Calculated properties

Formula, Space group, Case, Method, Remark, Result, experiment
orthorhombic GdScO3, -, uniaxial strain ε = +3% along [100], rigid-ion Morse (force field), -, mean atomic volume 13 Å3/atom, unstrained GdScO3 (Pnma): volume 12.47 Å³/atom (diffraction)
cubic BaFeO3, -, ferromagnetic order, DFT-PBEsol, -, DOS within ~0.4 eV of EF 0.262 states/eV per atom; near-EF spin polarization -22.77 %; highest spin moment of any atom 2.859 μB, -
YFeTe3, Pm-3m, -, DFT (LDA), doubtful, magnetic moment 0.3 μ_B/atom, -
monoclinic BaBiO3, "C2/m, No. 12", -, DFT-PBEsol, -, distance from bismuth to the closest atom in its first coordination shell 2.141 Å; longest center-to-vertex distance in the Bi coordination polyhedron 2.288 Å, -